DFT results

[DFT (PBEsol)] ZnCd2 (C2/m, no. 12): density of states within about 0.2 eV of the Fermi level = 0.302 states/eV per atom, shear modulus (Hill average) = 11.18 GPa, Young's modulus (Hill average) = 31.46 GPa, Poisson's ratio (Hill average) = 0.407, longitudinal speed of sound in a polycrystal = 2.907 km/s, transverse speed of sound in a polycrystal = 1.153 km/s
[r2SCAN meta-GGA] VHf2Si2Ge (Cmmm, no. 65): density of states within about 0.2 eV of the Fermi level = 0.587 states/eV per atom
[rev-vdW-DF2] Au2SbTe (Amm2) (remark: doubtful: it relaxed to a cell whose proportions differ from the given one's by over 8%): density of states within about 0.2 eV of the Fermi level = 0.475 states/eV per atom, mean Fermi velocity = 8.088 10⁵ m/s
[HSE06 hybrid DFT] Hf2RuCu (Fm-3m), -0.8% uniaxial strain along [110]: density of states within about 0.2 eV of the Fermi level = 0.495 states/eV per atom, mean Fermi velocity = 4.173 10⁵ m/s, energy relative to the unstrained cell = 0.640 meV/atom, uniaxial stress, positive in tension = -1.352 GPa
[vdW-DF3-opt1] PbMg2ZnSeTe3 (Amm2), on the lattice of HgMg2ZnSeTe3: density of states within about 0.2 eV of the Fermi level = 0.211 states/eV per atom
[WC] Si4Ge3Sn (Cm), -2% biaxial strain in the (001) plane: density of states within about 0.2 eV of the Fermi level = 0.053 states/eV per atom
[r2SCAN meta-GGA] Ni5SiAs (P4/mmm, no. 123): density of states within about 0.2 eV of the Fermi level = 0.552 states/eV per atom
[DFT-LDA] Sc6Sn2O (Fm-3m): density of states within about 0.2 eV of the Fermi level = 1.195 states/eV per atom
[HSE12] Nb3CoAl3Ga2 (P-62m) (remark: doubtful: the cell isn't fully relaxed): density of states within about 0.2 eV of the Fermi level = 0.293 states/eV per atom, spin polarisation near the Fermi level = -18.46 %, largest spin moment on one atom = 1.636 μB
[r2SCAN meta-GGA] CuMgSrSi2 (I-4m2, no. 119), in the SrMgAuSi2 lattice: density of states within about 0.2 eV of the Fermi level = 0.230 states/eV per atom, Drude plasma energy (mean over directions) = 4.230 eV, Drude plasma energy (in the basal plane) = 4.382 eV, Drude plasma energy (along c) = 3.906 eV, resistivity times mean free path, ρλ (mean over directions) = 21.77 10⁻¹⁶ Ω m², resistivity times mean free path, ρλ (in the basal plane) = 21.19 10⁻¹⁶ Ω m²
[r²SCAN+SOC] Al5CoTa (P4/mmm, no. 123): density of states within about 0.2 eV of the Fermi level = 0.440 states/eV per atom
[r2SCAN meta-GGA] Mo5Nb2Ti (I4/mmm, no. 139): density of states within about 0.2 eV of the Fermi level = 0.744 states/eV per atom
[sX-LDA] GaAuZr (P6_3mc, no. 186): density of states within about 0.2 eV of the Fermi level = 0.255 states/eV per atom
[HSE12] CaMgGa3 (I-4m2): density of states within about 0.2 eV of the Fermi level = 0.185 states/eV per atom, shear modulus (Hill average) = 43.32 GPa, Young's modulus (Hill average) = 102.6 GPa, elastic constant C11 = 104.0 GPa, elastic constant C12 = 30.14 GPa, elastic constant C13 = 21.17 GPa
[DFT (PBEsol)] Rh3V2Nb (P4/mmm, no. 123): density of states within about 0.2 eV of the Fermi level = 0.990 states/eV per atom, shear modulus (Hill average) = 101.0 GPa, Young's modulus (Hill average) = 267.4 GPa, elastic constant C11 = 431.6 GPa, elastic constant C12 = 125.1 GPa, elastic constant C13 = 190.3 GPa
[optB88-vdW] MoTiNb2 (Cmm2, no. 35): density of states within about 0.2 eV of the Fermi level = 1.320 states/eV per atom, mean Fermi velocity = 3.397 10⁵ m/s
[DFT (PBEsol)] GeSi3 (Cc), -3% uniaxial strain along [100]: density of states within about 0.2 eV of the Fermi level = 0.156 states/eV per atom, energy relative to the unstrained cell = 7.862 meV/atom, uniaxial stress, positive in tension = -4.523 GPa
[TM] NiCoHfSi3 (R3m, no. 160), (0001) biaxial strain, ε = +1%: density of states within about 0.2 eV of the Fermi level = 0.357 states/eV per atom, energy relative to the unstrained cell = 2.235 meV/atom, mean in-plane stress, positive in tension = 2.663 GPa
[HSE12s] L12 MnNi3 (Pm-3m), -1% uniaxial strain along [110]: density of states within about 0.2 eV of the Fermi level = 0.283 states/eV per atom, spin polarisation near the Fermi level = -9.30 %, largest spin moment on one atom = 4.352 μB [measured: unstrained MnNi3 (Pm-3m): ordered moment 3.2 μB (for Mn, ordered alloy)]
[r²SCAN+rVV10] Ru3Al2Si (Cmmm): density of states within about 0.2 eV of the Fermi level = 0.555 states/eV per atom
[vdW-DF-cx] Ba2SnSbO6 (Fm-3m): density of states within about 0.2 eV of the Fermi level = 0.089 states/eV per atom
[HSE06 hybrid DFT] Pt3HfB (Pm-3m, no. 221): density of states within about 0.2 eV of the Fermi level = 0.539 states/eV per atom
[PBEsol+SOC] iron digermanide (I4/mcm, no. 140), external pressure of 9 GPa: density of states within about 0.2 eV of the Fermi level = 0.480 states/eV per atom, largest spin moment on one atom = 1.137 μB, largest orbital moment on one atom, in size = 0.020 μB [measured: FeGe2 (tetragonal Al2Cu type, I4/mcm) at ambient pressure: ordered moment 1.2 μB (for Fe)]
[DFT (PBEsol)] triiron aluminide (Fm-3m, no. 225), +3.6% biaxial (111) strain at constant perpendicular cell length: density of states within about 0.2 eV of the Fermi level = 0.972 states/eV per atom, mean Fermi velocity = 2.383 10⁵ m/s, spin polarisation near the Fermi level = -50.80 %, largest spin moment on one atom = 2.445 μB, energy relative to the unstrained cell = 40.22 meV/atom, mean in-plane stress, positive in tension = 14.49 GPa [measured: unstrained Fe3Al (Fm-3m): ordered moment 2.14 μB (for Fe, Fe I site)]
[r2SCAN meta-GGA] L12 Pd3Fe (Pm-3m, no. 221), external pressure of 10 GPa: density of states within about 0.2 eV of the Fermi level = 0.556 states/eV per atom, mean Fermi velocity = 4.132 10⁵ m/s, spin polarisation near the Fermi level = -44.49 %, largest spin moment on one atom = 3.533 μB [measured: Pd3Fe (Cu3Au type, Pm-3m) at ambient pressure: ordered moment 2.86 μB (for Fe)]
[HSE12s] NiIrW2 (Pmm2, no. 25), uniaxially strained by +3% along [100], zero transverse strain: density of states within about 0.2 eV of the Fermi level = 0.508 states/eV per atom, mean Fermi velocity = 5.168 10⁵ m/s, energy relative to the unstrained cell = 21.28 meV/atom, uniaxial stress, positive in tension = 15.65 GPa
[DFT (PBEsol)] Rh2Ni4In2BC (I4/mmm): density of states within about 0.2 eV of the Fermi level = 0.688 states/eV per atom
[HSE06 hybrid DFT] CdZnAg2Au4 (I4/mmm, no. 139), +3% uniaxial deformation along [110]: density of states within about 0.2 eV of the Fermi level = 0.232 states/eV per atom, energy relative to the unstrained cell = 3.415 meV/atom, uniaxial stress, positive in tension = 1.593 GPa
[r2SCAN meta-GGA] Pd2PtMg (P4/mmm, no. 123), (001) biaxial strain, ε = -1%: density of states within about 0.2 eV of the Fermi level = 0.940 states/eV per atom, mean Fermi velocity = 3.907 10⁵ m/s, energy relative to the unstrained cell = 1.098 meV/atom, mean in-plane stress, positive in tension = -1.303 GPa
[SCAN] ZnBa3O (Pm-3m, no. 221): density of states within about 0.2 eV of the Fermi level = 0.932 states/eV per atom
[HSE12s] IrY3Mg3Si2 (P-62m, no. 189): density of states within about 0.2 eV of the Fermi level = 0.399 states/eV per atom
[OFR2] Al3Rh2Nb (P4/mmm, no. 123), (001) biaxial strain, ε = -1%: density of states within about 0.2 eV of the Fermi level = 0.372 states/eV per atom, energy relative to the unstrained cell = 2.804 meV/atom, mean in-plane stress, positive in tension = -3.038 GPa